* TaNb$_5$W$_4$Co$_2$ (I4mm), keeping the TaNb$_5$W$_4$Mo$_2$ lattice: r2SCAN net magnetic moment μ 0.3 μB per atom
* Sc$_2$PdPt (P4/mmm): PBEsol volume 17 Å^3/atom
* PtAu$_2$Ni$_4$ (Cmmm): EAM (force field) (remark: without LO-TO splitting) highest optical phonon frequency at Γ 267 cm^-1
* MgGd$_3$O (R$\bar{3}$m): HSE06 density of states within about 0.4 eV of the Fermi energy 0.633 states/eV per atom, largest local spin magnetic moment μ$_{spin}$ 7.125 Bohr magnetons
* Sc$_6$PtSe$_2$ (P$\bar{6}$2m): WC density of states within about 0.2 eV of the Fermi energy 1.190 states/eV per atom
* GeAt$_2$ (P6$_3$mc), keeping the SnAt$_2$ lattice: r²SCAN+rVV10 (remark: doubtful) harmonic mean of the directional hole effective masses 0.776 m0
* Hf3Cr2In3 (Immm), spins alternating (110) planes: r2SCAN density of states within about 0.4 eV of the Fermi energy 0.709 states/eV per atom, largest local spin magnetic moment μ$_{spin}$ 3.022 Bohr magnetons
* SrTlO$_6$I (P312), under uniaxial strain of -2% in the [1$\bar{1}$00] direction: LAK calculated bandgap 2.4 eV
* Cu2HgSnS4 (I-42m), -3% uniaxial strain along [100]: r2SCAN unit-cell parameter c 11.06 Å, calculated density 5.622 g/cm3, mean NN distance 2.352 Å, d$_{min}$(Cu–first shell) 2.302 Å, longest Cu–X distance (X = first-shell neighbor) 2.304 Å, ⟨ε$_⊥$⟩ 1.236 % [observed: unstrained Cu2HgSnS4 (I-42m): a = 5.582, c = 10.893 Å (powder XRD); unstrained Cu2HgSnS4 (tetragonal, I-42m): density = 5.66 g/cm³ (X-ray density)]
* YKCs2Br6 (P4/mmm, No. 123), P4/mmm site ordering, fraction of unlike pairs = 67%: SevenNet-0+D3(BJ) (machine-learned potential) volume 40 Å^3/atom
* Cs$_2$NaVClF$_5$ (I4mm), alternating spin-up and spin-down (101) planes: HSEsol largest local spin magnetic moment μ$_{spin}$ 1.863 Bohr magnetons
* lanthanum chromate(V) (C2/c, #15): r2SCAN density of states within about 0.4 eV of the Fermi energy 0.289 states/eV per atom, spin polarization near E$_F$ 99.98 %, largest local spin magnetic moment μ$_{spin}$ 0.979 Bohr magnetons
* Pb2Cd2SnSe5 (R3m), R3m order with 12% unlike pairs: PET-OMat-S (machine-learned potential) largest normal-mode wavenumber at the simulation cell's Brillouin-zone center 155.1 cm^-1, E$_{rel}$ (reference: R$\bar{3}$m ordering, 0% unlike pairs) -0.666 meV/atom
* Ti$_4$O$_5$ (I4/m), ε$_{biax}$ = -1% in the (001) plane: SevenNet-0 (machine-learned potential) E$_{strained}$ − E$_{unstrained}$ 1.914 meV/atom, mean in-plane stress σ$_∥$ (positive = tensile) -2.911 GPa
* Cs$_2$BaSrTe$_2$F$_2$ (P4mm): HSE06 calculated bandgap 1.9 eV
* Li$_2$HgSiS$_3$Se (Cm): MACE-MPA-0 (machine-learned potential) Hill shear modulus 17.32 GPa, E$_{Hill}$ 44.79 GPa, Poisson's ratio (Voigt–Reuss–Hill average) 0.293, polycrystalline longitudinal elastic wave velocity v$_l$ 3.873 km/s, speed of sound (shear waves, polycrystal) 2.096 km/s, Debye temperature (elastic) 248.6 K
* Hg4SnTe4Se (Cm): PET-OMat-S+D3(BJ) (machine-learned potential) (remark: without LO-TO splitting) highest optical phonon frequency at Γ 161 cm^-1
* Y$_3$Ir (Cmcm), keeping the Y$_3$Ni lattice: vdW-DF-C09 (remark: doubtful: the average over energy may be far from the value at the Fermi level itself, and can even change the other way) density of states within about 0.2 eV of the Fermi energy 1.310 states/eV per atom
* SnHgZn$_2$S$_4$ (I$\bar{4}$2m): WC (remark: doubtful: it includes the strain energy of another functional's geometry) formation energy per atom -0.4 eV atom⁻¹
* Ag$_3$Sn$_4$ (P$\bar{3}$m1): RPA@r²SCAN formation energy per atom 0.2 eV atom⁻¹
* SrAg$_4$Zn (P$\bar{6}$m2), ε$_{biax}$ = +2% in the (0001) plane: WC (remark: doubtful) density of states within about 0.2 eV of the Fermi energy 0.438 states/eV per atom
* Pd$_3$Co (P6$_3$/mmc), ε$_{biax}$ = -0.75% in the (0001) plane: LDA net magnetic moment μ 0.8 μB per atom [observed: unstrained Pd3Co (phase not stated): saturation moment per atom = 0.85 μB (extrapolated to 0 K and infinite field, magnetic induction)]
* KAgHgS2 (P1): PBEsol calculated density 5.153 g/cm3, mean NN distance 2.580 Å, cell length a 7.670 Å, lattice parameter b 8.349 Å, unit-cell parameter c 9.876 Å
* Ca$_2$Li$_5$Al$_2$ (P4/mmm): PET-OMAD-S (machine-learned potential) (remark: without LO-TO splitting) highest optical phonon frequency at Γ 415 cm^-1
* ScHfAu$_4$Si$_2$ (Amm2): r²SCAN-L density of states within about 0.2 eV of the Fermi energy 0.289 states/eV per atom
* NbMo$_3$ (Immm): HSE06 volume 16 Å^3/atom
* Ge$_3$Se$_2$Te (P3m1): rev-vdW-DF2 second-order elastic constant C$_{33}$ 43.06 GPa, second-order elastic constant C$_{44}$ 31.69 GPa, Poisson's ratio (Voigt–Reuss–Hill average) 0.227, polycrystalline longitudinal elastic wave velocity v$_l$ 3.640 km/s, speed of sound (shear waves, polycrystal) 2.164 km/s, Debye temperature (elastic) 245.6 K
* NiVO$_4$ (C2/m): AM05 density of states within about 0.4 eV of the Fermi energy 0.368 states/eV per atom, spin polarization near E$_F$ 26.74 %, largest local spin magnetic moment μ$_{spin}$ 0.469 Bohr magnetons
* MgCd$_2$ZnTe$_4$ (Pmm2): vdW-DF3-opt2 formation energy per atom -0.5 eV atom⁻¹
* IrPt$_4$Ag$_3$ (P3m1): PBEsol (remark: doubtful) largest local spin magnetic moment μ$_{spin}$ 0.118 Bohr magnetons
* Ir3Si (Fm-3m): MACE-MPA-0 (machine-learned potential) min. optical phonon freq. at Γ (imag. as negative) -94.14 cm^-1
* BaSrMgH$_6$ (P3m1): WC calculated minimum direct band gap 2.864 eV